compound & space group & case & theory & remark & highest phonon wavenumber at q = 0 (without LO–TO splitting) [cm⁻¹] & lab value \\
\hline
MoSSe & Cm, #8 & +0.75% (100) biaxial strain & r2SCAN+D3(BJ) & without LO-TO splitting & 436 & MoSSe (Janus 2H-type monolayer, P3m1): highest zone-centre phonon = 444 cm⁻¹ (monolayer, 10 K, Raman) \\
CrB-type VB & - & +1.2% (100) biaxial strain & r2SCAN & without LO-TO splitting & 759 & - \\
GaVO$_4$ (gallium vanadium oxide) & I$\bar{4}$, #82 & - & PET-OMAD-S (machine-learned potential) & without LO-TO splitting & 978 & - \\
Cd-Sc-Ag compound CdSc$_2$Ag & P4/mmm, #123 & - & PET-OMat-S (machine-learned potential) & without LO-TO splitting & 196 & - \\
BeZn$_2$S$_2$Se & I$\bar{4}$m2, #119 & - & SOGGA & without LO-TO splitting & 547 & - \\
CaSc$_2$AlO (calcium scandium aluminum oxide) & P4/mmm, #123 & - & HSE12s & without LO-TO splitting & 463 & - \\
AlB2-type CaSi$_2$ & - & - & HSE06 & without LO-TO splitting & 449 & CaSi2 (layered Zintl phase, R-3m): highest zone-centre phonon = 415 cm⁻¹ (powder, Raman spectroscopy) \\
MgZn$_4$S$_3$Se$_2$ & R3m, #160 & - & r2SCAN & without LO-TO splitting & 385 & - \\
Mo-Cu-Al compound MoCu$_2$Al & P6$_3$/mmc, #194 & - & SevenNet-0 (machine-learned potential) & without LO-TO splitting & 299 & - \\
Pt-Cu compound Pt$_2$Cu$_3$ & R$\bar{3}$m, #166 & -1.2% (0001) biaxial strain & SevenNet-l3i5 (machine-learned potential) & without LO-TO splitting & 252 & - \\
Ba$_4$Zn$_3$AgGe$_4$ (barium zinc silver germanide) & I$\bar{4}$2m, #121 & - & r2SCAN & without LO-TO splitting & 166 & - \\
LiRhSe$_2$ (lithium rhodium selenide) & R3m, #160 & - & PET-MAD-S 1.6+D3(BJ) (machine-learned potential) & without LO-TO splitting & 440 & - \\